Simulation summary

Within PBEsol, the point defect Pb_Al (next to 9 Al and 3 Ga) in Ag3Ga2Al6 (R-3m, no. 166) (1 in 24) (remark: doubtful) is found to have a density of states within about 0.4 eV of the Fermi level of 0.335 states/eV per atom.

Within PBEsol, Co6Mg3AlSi2 (Immm, no. 71) is found to have a density of states within about 0.4 eV of the Fermi level of 0.416 states/eV per atom, a shear modulus (Hill average) of 109.1 GPa, a Young's modulus (Hill average) of 269.8 GPa, a highest zone-centre vibration of the computed cell of 414.5 cm⁻¹, an energy of mixing from Co2MgSi and Co2MgAl in the Fm-3m structure of -21.63 meV/atom and a Poisson's ratio (Hill average) of 0.237.

A neutral Hf vacancy (site 3 of 3) in Hf5Ru6Sn (Immm) (24-atom cell, from the pure elements) was studied in HSE06 (remark: doubtful: it includes the strain energy of another functional's geometry), where its defect formation energy equals 6.02 eV.

Within HSE06, CaMgCu(010) (P21/c, no. 14) (8.5 Å film) is found to have a work function of 3.13 eV.

A nanosheet of Ca2PbBr6 was studied in PBEsol, where its ionization energy equals 6.99 eV.

Within PBEsol, the point defect Cd_V (site 1 of 2) in MnV2ZrO6 (R3, no. 146) (1 in 8) is found to have a theoretical widest gap near the Fermi level of 0.241 eV and a theoretical gap between filled and empty levels of 0.000 eV.

Within r2SCAN, the point defect Ti_Ta (site 1 of 2) in ordered Ta2W2.5Mo0.5 (P4/mmm, no. 123) (1 in 16) is found to have a substitution energy of 0.43 eV.

The (110) surface of MgTi4Rh5 (P4/mmm) (6.6 Å film) was studied in r2SCAN, where its work function equals 4.38 eV.

Within r²SCAN+D4, a nanosheet of SbSeCl (R-3m, no. 166) (5 layers) is found to have a hole mass (harmonic mean over directions) of 1.437 m_e.

BaYAgSe3(110) (Cmcm, no. 63) (12.1 Å film) was studied in LDA (remark: doubtful: it includes the strain energy of another functional's geometry), where its surface energy equals 0.78 J/m2.

Within HSE06, Cl substituting for Se in a sheet of GaSe (1 in 18) is found to have a theoretical widest gap near the Fermi level of 2.287 eV and a theoretical gap between filled and empty levels of 0.000 eV.

As substituting for Ge (4-fold site) in Ca2Cu4PtGe3 (C222) (1 in 9) was studied in PBEsol, where its substitution energy equals -0.06 eV.

Within HSE06, AgCd2GaSe4 (I-42m, no. 121) is found to have a theoretical smallest direct gap of 1.396 eV. Experimentally, AgCd2GaSe4 (Pmn21) has a band gap of 1.7 eV (293 K, optical absorption edge).

The point defect Zr_Ti in Ti3Ir2Sn3 (P-62m, no. 189) (1 in 9) was studied in HSE06, where its substitution energy equals -0.22 eV.

Within r2SCAN, Cs2HfBr2Cl3I (Fmm2, no. 42) is found to have a volume of 36.5 Å³/atom.

Fr2Zn2Te3 (C2/m, no. 12) was studied in PBEsol, where its energy of formation equals -0.64 eV/atom.

The point defect Te_Sn in chalcopyrite CdSnAs2 (1 in 8) was studied in LDA (remark: doubtful: it includes the strain energy of another functional's geometry), where its substitution energy equals 1.88 eV.

The point defect Be_Mg (site 1 of 2) in ordered Mg0.375Cd0.375Zn0.25S (P-4, no. 81) (1 in 6) was studied in r²SCAN+D3(BJ), where its substitution energy equals 1.16 eV.

CuMnBiSe3(010) (P21/m, no. 11) (7.9 Å film) was studied in r²SCAN+rVV10 (remark: not the ground state), where its theoretical band gap equals 0.97 eV.

Y4N3(11-20) (R-3m, no. 166) (8.6 Å film) was studied in MACE-MPA-0 (machine-learned potential), where its surface energy equals 1.52 J/m2.

The (100) surface of SrAg2GeSi (I4mm) (6.6 Å film) was studied in r2SCAN, where its surface energy equals 1.01 J/m2.

Sc4Pt2AgZn (R-3m) was studied in r2SCAN, where its lattice constant a equals 4.690 Å, its lattice constant c equals 23.02 Å, its density equals 8.444 g/cm³, its mean distance to the nearest neighbour equals 2.843 Å and its shortest distance between two atoms equals 2.828 Å.

The point defect Cu_Mg (next to 4 Se) in ordered Mg0.4Zn0.6S0.2Se0.8 (Imm2, no. 44) (1 in 10) was studied in PBEsol, where its theoretical widest gap near the Fermi level equals 1.392 eV and its theoretical gap between filled and empty levels equals 0.000 eV.

Au3Ag7 (C2/m, no. 12) was studied in r2SCAN, where its energy of formation equals -0.06 eV/atom.